At the SCAN level, tetragonal TlInBi₂ (space group P4/mmm, tetragonal) (remark: doubtful) shows a mean Fermi speed of 6.522 10⁵ m/s.
At the PBE level, titanium dioxide-B (+1.2% uniaxial strain along [010]) shows a length of lattice vector a of 12.23 Å, a b-axis length of 3.805 Å, a unit-cell parameter c of 6.605 Å, a density of 3.607 g/cm³, a mean nearest-neighbour distance of 1.870 Å and a distance from oxygen to the closest atom in its first coordination shell of 1.777 Å. In the lab, TiO2 (C2/m) shows a = 12.179, b = 3.741, c = 6.525 Å (powder, diffraction, on the paper's own axes). In the lab, unstrained TiO2 (TiO2(B), monoclinic, C2/m) shows a density of 3.73 g/cm³.
According to PBEsol, orthorhombic Cu₂Ga₂HfSnO₈ (space group Imm2, orthorhombic) has a net magnetic moment μ of 0.03 μ_B/atom.
According to LDA, trigonal Hg₃S₂Se (space group P3̄m1, trigonal) (on the lattice of Pb3S2Se) has a DOS within ~0.2 eV of EF of 0.542 states/eV per atom.
According to PET-MAD-S 1.6 (machine-learned potential), ZrTiO4 (space group P-4m2) (at 6 GPa) (remark: without LO-TO splitting) has a highest optical phonon frequency at Γ of 706 cm⁻¹. Experimentally, ZrTiO4 (alloy, Pbcn) at ambient pressure has a highest zone-centre phonon of 799 cm⁻¹ (Raman spectroscopy).
At the PBE level, triclinic Mg₂Al₂O₅ (space group P1̄, triclinic) shows a density of 3.014 g/cm³, a mean nearest-neighbour distance of 1.812 Å, a length of lattice vector a of 3.006 Å, a b-axis length of 7.165 Å, a unit-cell parameter c of 9.720 Å and a mean distance d_avg of the 3 nearest atoms from the Al site of 1.783 Å.
According to optB88-vdW, trigonal SnMoSe₃Te (space group P3m1, trigonal) has a volume of 26.2 Å3/atom.
At the PBEsol level, rhombohedral ScGaN₂ (space group R3̄m, rhombohedral) shows a low-frequency dielectric constant of 46.1.
According to PBE, CsFeSe2 (space group Immm) (spins alternating (001) planes) has a net magnetic moment μ of 0.00 μ_B/atom.
According to LDA, tetragonal cobalt(II) oxide (space group P4₂/mmc, tetragonal) has a net magnetic moment μ of 0.24 μ_B/atom.
According to PBE, YVCo3C (space group P6/mmm) has a length of lattice vector a of 5.075 Å and a unit-cell parameter c of 6.650 Å.
According to r2SCAN+D3(BJ), rhombohedral InGaSe₂ (space group R3m, rhombohedral) has a calculated direct band gap of 0.752 eV.
According to PBE, orthorhombic PAsO₄ (space group Cmcm, orthorhombic) has an average electron effective mass of 0.58 m₀.
According to PET-OMat-S (machine-learned potential), trigonal Cs₃SbAsBr₉ (space group P3m1, trigonal) has a lowest ω_opt(Γ) (< 0 if imaginary) of 13.37 cm⁻¹.
According to PBE, Ba2ZrSnO6 (space group Fm-3m) (on the lattice of Ba2TiSnO6) has a calculated direct band gap of 4.881 eV. Experiment gives unstrained BaZr0.5Sn0.5O3 (alloy, Pm-3m) a band gap of 4.2 eV (UV-vis diffuse reflectance at room temperature).
At the LDA level, orthorhombic AgAu₂Sn (space group Pmm2, orthorhombic) (on the lattice of AgCu2Sn) shows a calculated band gap of 0.00 eV.
According to PBE, Ba3Ti2SnO9 (space group Cmmm) (+2.4% uniaxial strain along [100]) has a calculated direct band gap of 2.302 eV.
At the revTPSS level, HfVO4 (space group I-4m2) (started as I-4m2) (remark: doubtful: it includes the strain energy of another functional's geometry) shows a formation energy from the elements of -2.82 eV per atom.
At the PBE level, In3GaO6 (space group R3) shows a calculated band gap of 1.17 eV.
At the PBEsol level, ZnBiF6 (space group R-3) (-2.4% uniaxial strain along [0001]) shows a length of lattice vector a of 5.681 Å, a unit-cell parameter c of 14.00 Å, a density of 4.943 g/cm³, a mean nearest-neighbour distance of 2.009 Å, a distance from fluorine to the closest atom in its first coordination shell of 1.989 Å and a longest F bond length in the first coordination shell of 2.149 Å.
According to GLLB-SC, orthorhombic perovskite barium titanate (+1% biaxial strain in the (001) plane) has a calculated band gap of 4.38 eV. In experiments on BaTiO3 (P4mm), the band gap is 3.3 eV (n-type).
According to PBE, tetragonal Bi₂FeAlO₆ (space group P4/mmm, tetragonal) (at 6 GPa) has a length of lattice vector a of 3.769 Å, a unit-cell parameter c of 7.624 Å, a density of 9.150 g/cm³, a mean nearest-neighbour distance of 2.038 Å, a distance from aluminum to the closest atom in its first coordination shell of 1.875 Å and a longest Al bond length in the first coordination shell of 1.884 Å.
According to LDA, orthorhombic Ti₄CN₃ (space group Cmmm, orthorhombic) (+1.2% uniaxial strain along [001]) has a calculated band gap of 0.00 eV.
According to PBE, monoclinic MgMnOSe (space group Pm, monoclinic) (+2% biaxial strain in the (010) plane, other dimensions held) has a mean nearest-neighbour distance of 2.288 Å, a distance from magnesium to the closest atom in its first coordination shell of 2.162 Å and a longest Mg bond length in the first coordination shell of 2.205 Å.
According to PBE+D3(BJ), rhombohedral PbMg₂I₆ (space group R3m, rhombohedral) has a volume of 36.0 Å3/atom.
At the PET-OMAD-S (machine-learned potential) level, Ca6AuAl (space group C2/m) shows a lowest ω_opt(Γ) (< 0 if imaginary) of -35.57 cm⁻¹.
At the r2SCAN+rVV10 level, monoclinic Au₆STeCl₂ (space group C2, monoclinic) (remark: doubtful) shows a DOS within ~0.2 eV of EF of 0.067 states/eV per atom.
According to PBEsol, tetragonal Ti₂Ta₂NbNi₅ (space group P4/mmm, tetragonal) (on the lattice of Ti2Ta2NbRu5) has a DOS within ~0.2 eV of EF of 1.470 states/eV per atom.
At the PW91 level, tetragonal ZnNiPCl (space group I4̄m2, tetragonal) (at 3 GPa) shows a DOS within ~0.2 eV of EF of 0.548 states/eV per atom.
According to SevenNet-l3i5 (machine-learned potential), rhombohedral LiSbOTe (space group R3m, rhombohedral) (remark: without LO-TO splitting) has a highest optical phonon frequency at Γ of 308 cm⁻¹.
According to rSCAN, zinc-blende ZnSe (space group F-43m) (-0.75% biaxial strain in the (110) plane) has a strain energy per atom of 0.969 meV/atom and a mean in-plane normal stress in the tension-positive convention of -0.821 GPa.
According to r2SCAN, Sr2BiTaO6 (space group P4/mmm) (remark: doubtful: it includes the strain energy of another functional's geometry) has a formation energy from the elements of -2.54 eV per atom.